GGA-PBEsol predicts that Zr3PtCu2Al3 in P-62m (remark: without LO-TO splitting) has an ω_max(Γ) of 357 cm^-1.
SCAN+rVV10 predicts that K2Li3Br5 in C2/m has a calculated band gap of 5.1 eV.
HISS predicts that a slab cut parallel to the (100) plane of Ta4Mo (parent-cubic {210} orientation, thickness of about 11 Å, with replacement of the outermost tantalum by zirconium) has an average DOS within approximately ±0.2 eV of the Fermi level of 0.855 states/eV per atom.
GGA-PBEsol predicts that Y2PtAl in P4/mmm has a mean atomic volume of 22 A^3/atom.
PET-OMat-S (machine-learned potential) predicts that La3InSn3 in C2/m has a Hill-averaged shear modulus G_H of 26.35 GPa, a Young's modulus E in the Hill approximation of 67.65 GPa, a Poisson's ratio from the Hill-averaged bulk and shear moduli of 0.284, an isotropic aggregate V_P of 3.579 km s⁻¹, a polycrystalline transverse sound velocity of 1.967 km s⁻¹ and a Debye temperature from elastic constants of 208.0 K.
PET-OMat-S (machine-learned potential) gives Mg2Cr2O7 in C2/m a Hill-averaged shear modulus G_H of 49.02 GPa, a Young's modulus E in the Hill approximation of 127.8 GPa, a Poisson's ratio from the Hill-averaged bulk and shear moduli of 0.303, an isotropic aggregate V_P of 7.266 km s⁻¹, a polycrystalline transverse sound velocity of 3.862 km s⁻¹ and a Debye temperature from elastic constants of 558.8 K.
GGA-PBEsol predicts that cadmium incorporated on the zinc sublattice (site 2 of 2) in MgZn3O4 in Cmmm (1 out of 12) has a substitution energy E_sub of 1.2 eV.
r²SCAN gives La substituting for Sr in Sr2IrPt3Ge4 in C222 (1 in 6) a substitution energy E_sub of -0.9 eV.
r²SCAN gives Cu2SiSe4 in I-42m an average DOS within approximately ±0.2 eV of the Fermi level of 0.802 states/eV per atom.
SevenNet-0 (machine-learned potential) predicts that MgTbNi in Cmcm has an enthalpy of formation of -0.3 eV per atom.
SevenNet-0 (machine-learned potential) predicts that lead incorporated on the chromium sublattice in A15 Cr3Ge (1 out of 24) has a substitution energy E_sub of 4.2 eV.
TASK gives zinc incorporated on the lead sublattice in rocksalt PbTe (1 out of 16) a calculated max. energy gap near E_F of 1.628 eV and a calculated highest occupied to lowest unoccupied eigenvalue gap of 1.628 eV. As measured, undoped PbTe (cubic, Fm-3m) has a band gap of 0.31 eV (298 K).
HISS gives a neutral selenium vacancy defect (site 5 of 7) in Cd7HgSe7Te in Cm (32-atom host supercell) a calculated max. energy gap near E_F of 1.672 eV and a calculated highest occupied to lowest unoccupied eigenvalue gap of 1.672 eV.
r2SCAN+SOC predicts that gold incorporated on the palladium sublattice (site 3 of 5) in cabriite (Pd2CuSn) (dopant: Au, 12.5%) has an average DOS within approximately ±0.4 eV of the Fermi level of 0.437 states/eV per atom.
HISS gives InGaAl2B2Sb6 in C2 a directional harmonic mean hole mass ⟨1/m_h*⟩⁻¹ of 0.166 mₑ, a highest phonon frequency at q = 0 for the cell used in the calculation of 530.2 cm^-1 and a mixing energy relative to InAlBSb3 and GaAlBSb3 in the Imm2 structure of 4.689 meV atom⁻¹.
r²SCAN gives a (001) film of NiGaO3 (about 9 Å thick ({0001} on the underlying hexagonal axes)) an E_vac − E_CBM of 5.1 eV.
GGA-PBEsol gives a TaW2Mo(110) slab in P4mm (9.0 Å thin film) an average DOS within approximately ±0.2 eV of the Fermi level of 0.696 states/eV per atom.
r²SCAN gives Cd substituting for Ga in Li8Rh4AlGa3 in P-43m (1 in 6) an average DOS within approximately ±0.4 eV of the Fermi level of 0.311 states/eV per atom.
MACE-MPA-0+D3(BJ) (machine-learned potential) gives a neutral tin vacancy defect (next to 3 S and 3 Se) in TiSnSSe3 in P3m1 (vs. pure elements, 36 atoms/cell) a defect formation enthalpy ΔH_f of 2.3 eV.
GGA-PBEsol predicts that Co10Ni5Pt in Immm has a mean atomic volume of 11 A^3/atom.
HISS gives an In2VO5(010) slab in Cmcm (10.7 Å thin film) (remark: doubtful) a calculated band gap of 0.4 eV.
HISS predicts that bromine incorporated on the iodine sublattice in a sheet of AcFI2 (1 out of 18) has a calculated max. energy gap near E_F of 4.855 eV and a calculated highest occupied to lowest unoccupied eigenvalue gap of 4.855 eV.
HISS predicts that a PdS(101) slab in P42/mmc (12.1 Å thin film) has a calculated smallest direct gap of 1.849 eV. In the lab, bulk PdS (P42/m) shows an optical gap of 1.6 eV (at an unstated temperature).
r²SCAN predicts that the (100) surface of HfTi3P2 in I4mm (7.2 Å film) has a surface energy of 2.1 J/m2.
r²SCAN predicts that Cu8Li3Zn3 in C2/m has an average DOS within approximately ±0.4 eV of the Fermi level of 0.270 states/eV per atom and a mixing energy relative to Cu4Zn3 and Cu4Li3 in the Immm structure of -44.12 meV atom⁻¹.
r2SCAN+rVV10 gives Mn2CoGe in F-43m an average DOS within approximately ±0.4 eV of the Fermi level of 0.632 states/eV per atom, a spin polarisation near the Fermi level of -41.08 % and a highest spin moment of any atom of 3.805 Bohr magnetons.
GGA-PBEsol predicts that the (001) surface of MoInO4 in P21/c (7.3 Å film) has a surface energy of 0.4 J/m2.
GGA-PBEsol predicts that a neutral indium vacancy defect (14-fold site) in SrMg4In8 in C2/m (vs. pure elements, 26 atoms/cell) has a defect formation enthalpy ΔH_f of 0.8 eV.
r2SCAN+rVV10 gives lead incorporated on the indium sublattice in CaAuIn in Pnma (dopant: Pb, 25%) an average DOS within approximately ±0.4 eV of the Fermi level of 0.427 states/eV per atom.
r2SCAN+SOC gives vanadium incorporated on the titanium sublattice in SrTiSn3 in P63/mmc (1 out of 6) an average DOS within approximately ±0.4 eV of the Fermi level of 0.517 states/eV per atom.
SevenNet-0 (machine-learned potential) predicts that a neutral Al-on-Pt antisite in PtCuAl6 in P4/mmm (32-atom cell, from the pure elements) has a defect formation enthalpy ΔH_f of 2.9 eV.
GGA-PBEsol predicts that a neutral mercury vacancy defect (site 1 of 4) in Hg8STe7 in Fmm2 (vs. pure elements, 32 atoms/cell) has a defect formation enthalpy ΔH_f of 1.4 eV.